Computed values

InRbS2 (#122), P = 4.5 GPa | LDA | V/N: 24.6 Å³/atom [lab value: InRbS2 (C2/c) at ambient pressure: volume = 29.33 Å³/atom (diffraction)]
MoRuCN (#187), P = 4 GPa | r²SCAN | computed E_g: 0.00 eV
ordered Sn0.5Ge0.5Sb2Se4 (#8) | GGA-PBEsol | cell length a: 12.76 angstrom | lattice constant b: 5.672 angstrom | lattice parameter c: 11.46 angstrom | calculated density: 5.785 g cm⁻³ | mean nearest-neighbour (NN) spacing: 2.680 angstrom | conventional unit cell angle β: 114.9 °
ordered In0.5Al0.5P0.5As0.5 (#25), -0.5% [001] uniaxial strain | GGA-PBEsol | lowest zone-center optical phonon frequency (negative if imaginary): 76.02 cm⁻¹
Te4Se5 (#1), under biaxial strain of -1.5% in the (100) plane | GGA-PBEsol | cell length a: 6.933 angstrom | lattice constant b: 6.779 angstrom | lattice parameter c: 6.780 angstrom | calculated density: 6.140 g cm⁻³ | mean nearest-neighbour (NN) spacing: 2.603 angstrom | d_min(Te–first shell): 2.665 angstrom
ZnLiPS4 (#82), P = 0.5 GPa | MACE-MPA-0+D3(BJ) (machine-learned potential) | elastic stiffness coefficient c44: 24.34 GPa | VRH Poisson's ratio: 0.338 | longitudinal acoustic velocity (polycrystalline average): 4.809 km s⁻¹ | S-wave velocity of the polycrystalline material: 2.381 km s⁻¹ | Debye temperature Θ_D from the average sound velocity: 293.0 K
TiSiC2 (#160) | MACE-MPA-0 (machine-learned potential) | elastic stiffness coefficient c44: 57.40 GPa
PdCo (#6), shear strain of +2.25% between the [001] and [010] directions | GGA-PBEsol | mean nearest-neighbour (NN) spacing: 2.518 angstrom | d_min(Co–first shell): 2.447 angstrom | longest Co bond length in the first coordination shell: 2.805 angstrom